GGA-PBEsol run on CdPbS₂(112̄0) surface [R3̄m], 6.0 Å film finished: ionisation energy = 4.66 eV
HSE06@PBE run on γ-gallium(II) selenide [R3m], free-standing 2D crystal, 1 layer finished: ionisation energy = 6.32 eV; vs lab value: GaSe (P-6m2): ionisation energy = 5.4 eV (ultraviolet photoemission in ultrahigh vacuum)
GGA-PBE run on Cd₅SeTe₄(112̄0) surface [R3m], 4.6 Å film finished: ionisation energy = 5.48 eV
GGA-PBEsol run on Hf₂S₃Se, neutral V_Hf (next to 5 S and 1 Se) in a sheet, 36-atom cell finished: ionisation energy = 6.22 eV
r²SCAN run on AlGaScN₃(010) surface [Imm2], 8.8 Å film finished: ionisation energy = 4.65 eV
DFT-LDA run on alpha-stannous oxide, free-standing 2D crystal, 2 layers finished: ionisation energy = 4.56 eV; vs lab value: SnO (P4/nmm): ionisation energy = 4.65 eV (film, p-type, measured in air, photoelectron spectroscopy in air)
PBE+D3(BJ) run on SnZrS₄ [P2/m], free-standing 2D crystal, 1 layer finished: ionisation energy = 6.54 eV
HSE06@PBE run on AlNbO4 [Pbcn], (010) surface, 16.9 Å film finished: ionisation energy = 7.98 eV
r²SCAN run on TiClF(112̄0) surface [P6₃/mmc], 8.1 Å film finished: ionisation energy = 4.28 eV
GGA-PBEsol run on Na₃VO₄ (trisodium vanadate) [I4̄2m], (100) slab, 12.5 Å film finished: ionisation energy = 5.41 eV
r2SCAN+D3(BJ) run on WMoSe4 [Pmmn], sheet, 2 layers finished: ionisation energy = 5.25 eV
revPBE+D3 run on Al₄Te₂SeS, free-standing 2D crystal (remark: doubtful) finished: ionisation energy = 4.68 eV
PW91 run on β-trisilicon tetranitride(0001) surface [P6₃/m], 7.3 Å film finished: ionisation energy = 5.84 eV
GGA-PBE run on SnSiO₄(100) surface [P4̄2₁m], 6.8 Å film finished: ionisation energy = 7.65 eV
LAK run on Ga₂In₃As₅(100) surface [I4̄m2], 4.3 Å film finished: ionisation energy = 5.27 eV
rVV10 run on H₂CrO₂ [Cmc2₁], free-standing 2D crystal, 1 layer (remark: not the ground state) finished: ionisation energy = 2.84 eV
SCAN run on MgGaAlO₄(112̄0) surface [R3m], 6.3 Å film finished: ionisation energy = 6.46 eV
DFT-LDA run on HgSiN₂(112̄0) surface [P3m1], 4.7 Å film (remark: doubtful: the cells may differ in a second way, such as a distortion that only some of them made, so their differences needn't come from the stated change) finished: ionisation energy = 5.81 eV
GGA-PBE run on InAlGa2P4 [Cm], (010) surface, 7.9 Å film finished: ionisation energy = 5.54 eV
HSE run on GeSe (germanium monoselenide), free-standing 2D crystal finished: ionisation energy = 4.92 eV
GGA-PBEsol run on CaRb₂H₄, film, in (001) orientation,, about 15 Å thick, with F for the outermost H finished: ionisation energy = 3.66 eV
HSE06+D3(BJ) run on SnRb₂O₂(100) surface [P2₁2₁2₁], 8.8 Å film finished: ionisation energy = 2.99 eV
GGA-PBEsol run on vacancy-ordered double perovskite rubidium hexachlorotellurate(IV), (111) slab, 18.3 Å film finished: ionisation energy = 6.23 eV
GGA-PBE run on SnTiSr₂O₆(100) surface [I4/m], 5.7 Å film finished: ionisation energy = 5.38 eV
GGA-PBE run on ScYCl₆ [R3], free-standing 2D crystal, 1 layer finished: ionisation energy = 8.32 eV
GGA-PBE run on Sn₃TiS₇Se, free-standing 2D crystal finished: ionisation energy = 6.48 eV
HSEsol run on PbSiCS [R3m], free-standing 2D crystal, 1 layer (remark: doubtful) finished: ionisation energy = 4.92 eV
HSE run on ZnInAlO4 [R3m], (11-20) surface, 8.2 Å film finished: ionisation energy = 7.01 eV
GGA-PBE run on ZnO (zinc(II) oxide), (101̄0) slab, 11.4 Å film finished: ionisation energy = 5.82 eV; vs lab value: ionisation energy = 7.82 eV ((10-10) face)
GGA-PBEsol run on GaSb (gallium(III) antimonide), film, in (101̄0) orientation,, about 8 Å thick, with P for the outermost Sb finished: ionisation energy = 5.33 eV
GGA-PBEsol run on MgZnSe2 [P3m1], (11-20) surface, 8.2 Å film finished: ionisation energy = 6.05 eV
GGA-PBE run on CdI₂ (cadmium(II) iodide), Ga_Cd in a sheet, 1 in 12 finished: ionisation energy = 5.35 eV